crystal	space group	case	theory	result	expt.
Li2Be2PAs	P-6m2	-	GGA-PBEsol	wavenumber of the lowest-lying optical phonon at the Brillouin zone centre (negative if imaginary) 97.68 1/cm; mean clamped-ion dielectric constant 11.19; Tr(κL)/3 at 300 K 3.897 W m-1 K-1; κL (⊥ c, 300 K) 5.323 W m-1 K-1; κL,c(300 K) 1.046 W m-1 K-1; isotropic average of the lattice thermal conductivity tensor at 300 K in the absence of isotopic disorder 3.916 W m-1 K-1	-
Cs2NaAlH6	Fm-3m	-	r2SCAN+D3(BJ)	wavenumber of the lowest-lying optical phonon at the Brillouin zone centre (negative if imaginary) 83.17 1/cm; mean clamped-ion dielectric constant 3.455; orientationally averaged refractive index in the long-wavelength limit 1.859; extraordinary minus ordinary refractive index 0.000	-
Fe2Co	P-3m1	+3% biaxial strain in the (0001) plane	GGA-PBEsol	wavenumber of the lowest-lying optical phonon at the Brillouin zone centre (negative if imaginary) 190.0 1/cm	-
Pb2CdSn2S5	R-3m	-	GGA-PBEsol	wavenumber of the lowest-lying optical phonon at the Brillouin zone centre (negative if imaginary) 38.54 1/cm	-
15R-zinc monosulfide	-	-	r²SCAN	wavenumber of the lowest-lying optical phonon at the Brillouin zone centre (negative if imaginary) 49.55 1/cm; Tr(κL)/3 at 300 K 32.51 W m-1 K-1; κL (⊥ c, 300 K) 33.11 W m-1 K-1; isotropic average of the lattice thermal conductivity tensor at 300 K in the absence of isotopic disorder 35.95 W m-1 K-1	ZnS (phase not stated): thermal conductivity 27 W/(m K) (polycrystal, CVD, multispectral grade); ZnS (wurtzite, P63mc): thermal conductivity 27 W/(m K) (in the basal plane)
scheelite-type barium tungsten oxide	I41/a	biaxially strained by +1% in the (001) plane	GGA-PBEsol	wavenumber of the lowest-lying optical phonon at the Brillouin zone centre (negative if imaginary) 61.06 1/cm; mean clamped-ion dielectric constant 3.530; orientationally averaged refractive index in the long-wavelength limit 1.879; extraordinary minus ordinary refractive index 0.002	unstrained BaWO4 (I41/a): refractive index 1.84
Cd6SSeTe4	P3m1	-	Stillinger-Weber (force field)	wavenumber of the lowest-lying optical phonon at the Brillouin zone centre (negative if imaginary) 27.95 1/cm	-
Cs2MgH4	I4/mmm	-	PET-OMat-S+D3(BJ) (machine-learned potential)	wavenumber of the lowest-lying optical phonon at the Brillouin zone centre (negative if imaginary) 78.55 1/cm	-